Sb2GeS [I-42d] was studied in r²SCAN, where its D_calc equals 4.958 g cm⁻³, its mean nearest-neighbour distance equals 2.709 Å, its a-axis lattice constant equals 5.518 Å, its unit-cell parameter c equals 15.32 Å and its average Sb-site bond length (4 nearest neighbors) equals 2.735 Å. ordered KSe0.75S0.25 [P3m1] was studied in PET-OMAD-S (machine-learned potential), where its bulk modulus B equals 16 GPa. Within SCAN, InNiSb [F-43m] is found to have a density of states within about 0.2 eV of the Fermi energy of 0.339 states/eV per atom and an average electron speed at the Fermi level of 7.603 10⁵ m/s. Within PBEsol, MgZn3S2Te2 [C2] (-1.6% uniaxial strain along [100]) is found to have a wavenumber of the lowest-lying optical phonon at the Brillouin zone centre (negative if imaginary) of 63.96 cm-1. Within LDA, In2B2PSb3 [R3m] is found to have a density of states within about 0.2 eV of the Fermi energy of 0.182 states/eV per atom. Sn5SSe3Te [R3m] (+1.5% uniaxial deformation along [0001]) was studied in PBEsol, where its cell volume per atom equals 26.7 Å³/atom. Ti3Mo2Si2C7 [R3m] was studied in HSE06, where its calculated Eg equals 0.00 eV. Nb3TiS8 [C2/m] was studied in r²SCAN, where its density of states within about 0.4 eV of the Fermi energy equals 0.500 states/eV per atom. Ge4SiC3 [P3m1] was studied in GFN1-xTB (tight binding), where its wavenumber of the lowest-lying optical phonon at the Brillouin zone centre (negative if imaginary) equals 47.96 cm-1. alpha′-gallium(III) sulfide [Cc] (-1.2% (001) biaxial strain) was studied in r²SCAN, where its total energy per atom referenced to zero strain equals 1.573 meV per atom and its average in-plane stress (tensile positive) equals -0.994 GPa. Within PBEsol, Li3SbSe2S2 [Fmm2] is found to have a direction-averaged optical dielectric constant of 5.405 and an orientationally averaged refractive index in the long-wavelength limit of 2.325. AgNa2F3 [Immm] was studied in rMGGAC, where its electron band mass equals 0.57 m0. Ge2SiC [Pmm2] (-1.5% (001) biaxial strain) was studied in r²SCAN, where its density of states within about 0.2 eV of the Fermi energy equals 0.212 states/eV per atom, its average electron speed at the Fermi level equals 9.674 10⁵ m/s, its isotropically averaged Drude plasma energy equals 6.028 eV and its directionally averaged resistivity–mean free path product equals 14.35 10⁻¹⁶ Ω m². Within LDA, vacancy-ordered double perovskite cesium tellurium bromide [Fm-3m] is found to have a cell volume per atom of 32.7 Å³/atom. Measurements on it find a volume of 35.71 Å³/atom (diffraction). C15 V2Ta (-0.8% (111) biaxial strain) was studied in r²SCAN, where its density of states within about 0.2 eV of the Fermi energy equals 1.502 states/eV per atom, its total energy per atom referenced to zero strain equals 0.517 meV per atom and its average in-plane stress (tensile positive) equals -1.251 GPa. Within PBEsol, HgCd2ZnS4 [P-42m] is found to have an electron band mass of 0.09 m0. Within rigid-ion Morse (force field), TiMg2GeO6 [R3] is found to have an elastic-constant Debye temperature TD of 678.8 K. WMoNaK3O8 [P3m1] was studied in HSE06+BSE, where its binding energy E_bind of the lowest momentum-direct exciton equals 3.230 eV, its optical gap (lowest bright exciton) equals 4.154 eV and its BSE refractive index at 589 nm equals 1.731. Within optB88-vdW, Al3Pt2 [P-3m1] is found to have a cell volume per atom of 16.3 Å³/atom. Within PBEsol, CaCdSi2N4 [I-4] (on the lattice of CaZnSi2N4) is found to have a total (electronic + ionic) dielectric constant of 10.9. CaMgO2 [Pmmn] (+2.4% biaxial strain in the (001) plane) was studied in r2SCAN+D3(BJ)-ATM, where its wavenumber of the lowest-lying optical phonon at the Brillouin zone centre (negative if imaginary) equals -82.07 cm-1, its direction-averaged optical dielectric constant equals 3.379 and its orientationally averaged refractive index in the long-wavelength limit equals 1.838. MgAgAs-type NiLuSb (at 12 gigapascals) was studied in PBEsol, where its cell volume per atom equals 17.9 Å³/atom. Experiment gives NiLuSb (F-43m) at ambient pressure a volume of 20.04 Å³/atom (diffraction). Sn2ZrSiO8 [Cmm2] was studied in r²SCAN, where its cell volume per atom equals 11.2 Å³/atom. Cs3O4F [I4/mmm] was studied in SevenNet-l3i5 (machine-learned potential), where its elastic stiffness c44 equals 5.18 GPa, its ν_VRH equals 0.272, its aggregate compressional wave velocity VP equals 2.580 km s⁻¹, its aggregate shear-wave velocity VS equals 1.444 km s⁻¹ and its elastic-constant Debye temperature TD equals 161.4 K.